Simulation summary

compound; symmetry; system; functional; remark; result; measured
trigonal disilver selenide (Ag2Se); P-3m1; -; DFT-PBEsol; -; "average DOS within approximately ±0.2 eV of the Fermi level 0.278 states/eV per atom; avg. Fermi velocity v_F 4.613 10⁵ m/s"; -
cubic Rb2CaMgF6; Fm-3m; -; hybrid DFT (HSE06); -; min. optical phonon freq. at Γ (imag. as negative) 80.40 cm⁻¹; -
wurtzite InAs; P63mc; -4.5% biaxial strain in the (0001) plane; DFT-PBEsol; -; "min. optical phonon freq. at Γ (imag. as negative) 35.19 cm⁻¹; orientation-averaged phonon thermal conductivity at 300 K 14.12 W m-1 K-1; κ_L (⊥ c, 300 K) 12.21 W m-1 K-1; c-axis lattice thermal conductivity at 300 K 17.95 W m-1 K-1; mean κ_lat of the monoisotopic crystal at T = 300 K 14.14 W m-1 K-1"; InAs (P63mc): thermal conductivity 14 W/(m K) (nanostructure, 70 nm, along c, 295 K, 3-omega on suspended single nanowires)
PNO; P32; -; hybrid DFT (HSE06); -; computed energy gap 7.21 eV; -
tetragonal Zr2PtNiGe2; P-4m2; -; DFT (LDA); -; direction-averaged hole mass m_h (harmonic mean) 0.479 m_0; -
tetragonal AgCu2SbTe4; I-42m; at 4 GPa; PET-OMat-S (machine-learned potential); without LO-TO splitting; highest-frequency Γ mode without LO–TO splitting 199 cm⁻¹; -
trigonal ordered In0.5Al0.5P; P3m1; -0.75% uniaxial strain along [0001]; TASK; -; computed lowest direct bandgap 2.684 eV; In0.5Al0.5P (alloy, F-43m): smallest direct gap 2.61 eV (film, 6e+17 carriers per cm³, p-type cladding layer in laser structure, photoreflectance)
MgLa2; Cmcm; -; DFT (r2SCAN); -; average DOS within approximately ±0.2 eV of the Fermi level 1.112 states/eV per atom; -
Hf4InC2Se; P-6m2; -; DFT-PBEsol; -; "min. optical phonon freq. at Γ (imag. as negative) 62.03 cm⁻¹; phonon-limited basal-plane resistivity at 300 K 11.74 micro-ohm cm; e-ph resistivity at 300 K (I ∥ c) 31.38 micro-ohm cm; electron-phonon mass enhancement parameter λ 0.127; electronic MFP λ_e (T = 300 K) 20.51 nm"; -
tetragonal Ti4Cu; I4/mmm; -; r2SCAN+SOC; -; formation enthalpy -0.04 eV/atom; -
tetragonal MnCo3Ga4; P4/mmm; -; MACE-MPA-0 (machine-learned potential); -; formation enthalpy -0.26 eV/atom; -
orthorhombic Co2ZrSi2; Fmmm; -; DFT-PBEsol; -; mean atomic volume 13.1 Å³ per atom; -
tetragonal LaTaN2S; P4mm; -; DFT-PBEsol; doubtful; static ε_r 44.9; -
CaMgS2; P4/mmm; +3.6% biaxial strain in the (001) plane, other dimensions held; hybrid DFT (HSE06); -; "average nearest-neighbor distance ⟨d_NN⟩ 2.737 Å; smallest first-neighbour distance of sulfur 2.737 Å; first-shell S bond distance (max.) 2.837 Å"; -
trigonal Hg3Cd3S5Se; P3m1; -; TASK; -; electron effective mass 0.11 m_0; -
monoclinic Mg4PdAu3Al2; C2; -; DFT-PBEsol; -; bulk elastic modulus 89 GPa; -
BeNa2I3Br; Cm; -; DFT-PBEsol; -; "min. optical phonon freq. at Γ (imag. as negative) 31.05 cm⁻¹; relative permittivity ε_r (electronic contribution, averaged over directions) 3.335; zero-frequency electronic refractive index (directional average) 1.826"; -
rhombohedral CoPdNi2; R3m; +1.2% biaxial strain in the (0001) plane; hybrid DFT (HSE06); -; computed energy gap 0.00 eV; -
tetragonal NbWGe2Si2; P4mm; -; DFT (r2SCAN); -; "lattice parameter a 3.292 Å; unit-cell parameter c 8.197 Å; ρ_calc 8.938 g/cm3; average nearest-neighbor distance ⟨d_NN⟩ 2.643 Å"; -
monoclinic wolframite-type cupric tungstate; -; -; DFT-PBEsol; "not the ground state; doubtful: two programs disagree under PBEsol"; "average DOS within approximately ±0.4 eV of the Fermi level 0.325 states/eV per atom; spin polarization near the Fermi level -44.63 %"; -
hexagonal TiVInC; P63mc; -; LAK; -; formation enthalpy -0.56 eV/atom; -
cubic Cu3AsS4; P-43m; +1% uniaxial strain along [110]; LAK; -; computed energy gap 0.00 eV; unstrained Cu3AsS4 (Pmn21): band gap 1.24 eV
trigonal BaMg2Sb2; P-3m1; -; DFT-PBEsol; without LO-TO splitting; highest-frequency Γ mode without LO–TO splitting 237 cm⁻¹; -
trigonal K2ThBr6; P-31m; +1% uniaxial strain along [11-20]; HSE06+D3(BJ); -; "computed lowest direct bandgap 5.583 eV; energy difference ΔE with respect to the unstrained lattice 0.141 meV per atom; uniaxial stress (+ tensile, − compressive) 0.121 GPa"; -
trigonal YIn2S3; P-3m1; on the lattice of YSc2S3; DFT-PBEsol; without LO-TO splitting; highest-frequency Γ mode without LO–TO splitting 299 cm⁻¹; -
tetragonal Cu4HfTe4; I-42m; -; hybrid DFT (HSE06); -; computed energy gap 2.09 eV; -
monoclinic GaScIn2N4; C2/m; -; DD-r2SCANH; -; computed lowest direct bandgap 2.519 eV; -
W2Cu; Fmmm; -; DFT (LDA); -; "average DOS within approximately ±0.2 eV of the Fermi level 0.579 states/eV per atom; avg. Fermi velocity v_F 5.832 10⁵ m/s"; -
LiZrRhGe; F-43m; -; PBEsol+DMFT; -; "maximum PM-phase persistent d-shell moment 0.000 μ_B; largest instantaneous d-shell moment m_inst 1.206 μ_B"; -
Mg6PdIn2; P-62m; -; vdW-DF-cx; -; average DOS within approximately ±0.2 eV of the Fermi level 0.345 states/eV per atom; -
Na3AlGa2O6; C2/m; -; hybrid DFT (HSE06); -; formation enthalpy -2.13 eV/atom; -
Mg4Hg3O7; I4/mmm; -; PET-OMAD-S (machine-learned potential); -; "elastic stiffness coefficient c44 11.02 GPa; ν_VRH 0.395; longitudinal wave speed c_L in a polycrystal 4.260 km s⁻¹; v_t (polycrystal) 1.778 km s⁻¹; elastic-constant Debye temperature T_D 262.4 K"; -